Compound  Symmetry  Case  experiment  Theory  Volume [Å³ per atom]
TiMo₃N₄  P2/m  -  -  MACE-MPA-0 (machine-learned potential)  10.0
cubic GaSb  -  +3% biaxial strain in the (001) plane  -  RPBE+D3  30.5
PbSnP₂  R3m  +1.5% biaxial strain in the (0001) plane  -  r²SCAN+D3(BJ)  31.6
In₃Ga₂P₅  R3m  +1.5% uniaxial strain along [11-20]  -  PET-OMat-S (machine-learned potential)  24.4
CoAgTe₄  P2₁/c  -  -  PBE  25.0
NbVSe₄  P6̄m2  -  -  PBE+D3(BJ)  20.3
GeSi₃O₈  C2  +0.8% uniaxial strain along [010]  -  MACE-MPA-0 (machine-learned potential)  15.8
Au₂HgSiTe₄  I4̄2m  -  -  LDA  29.6
bcc Nb  -  -  volume 18.56 Å³/atom (diffraction)  r2SCAN  18.3
CsCu₃S₂  C2/m  -  -  r2SCAN  19.6
LiPd2Sn  Fm-3m  -  volume 15.36 Å³/atom (diffraction)  PBEsol  15.3
HgV2P4O14  P-1  -  volume 12.29 Å³/atom (diffraction)  PBE+U  13.1
GaAl₄P₅  R3m  -  -  PET-OMat-S (machine-learned potential)  20.9
Pb₄S₂SeTe  Pm  +0.75% biaxial strain in the (100) plane  -  rev-vdW-DF2  29.9
rock salt TaC  Fm3̄m  -  volume 11.04 Å³/atom (diffraction)  PBE  11.2
Ti₂V₂Si₃Ge  Pm  +2% uniaxial strain along [010]  -  r2SCAN  14.3
Sn4S7Se  Cm  -1% uniaxial strain along [001]  -  PBE+D3(BJ)  22.8
MoSeTe  P6̄m2  +2.25% biaxial strain in the (0001) plane  -  rev-vdW-DF2  23.8
SnGe₃  P3m1  -  -  PBEsol  25.7
Nb₂CrCo₃  P6₃/mmc  -  -  PBEsol  12.5
YScIn₂N₄  C2  -  -  PBE  13.1
TaWTi₂Si₄  Pmm2  +2% biaxial strain in the (100) plane  -  PBEsol  15.0
NbMoCo6  P-6m2  -  -  SevenNet-l3i5 (machine-learned potential)  11.8
GeSiO4  P-421m  -  -  rigid-ion Morse (force field)  8.9
GaAl₂AsSb₂  Imm2  at 6 GPa  -  r2SCAN  24.9
ZrTiO4  Pmma  -1.5% uniaxial strain along [010]  -  PET-MAD-S 1.6+D3(BJ) (machine-learned potential)  12.7
Cu2MgSnS4  P-3m1  at 4 GPa  -  CHGNet 0.3.0 (machine-learned potential)  20.6
FePtPdNi  Pmmm  -  -  PBE  13.6
SnSi₄CGe₄  R3m  at 9 GPa  -  PET-OMat-S (machine-learned potential)  18.8
Hf₆TaNbC₈  C2/m  -3% biaxial strain in the (001) plane  -  SevenNet-0 (machine-learned potential)  11.8
zinc-blende InP  F-43m  -2.25% uniaxial strain along [110]  unstrained InP (F-43m): volume 25.27 Å³/atom (diffraction)  PBEsol  25.1
WTiV₂O₈  P2/m  +1.5% uniaxial strain along [001]  -  PBE  10.7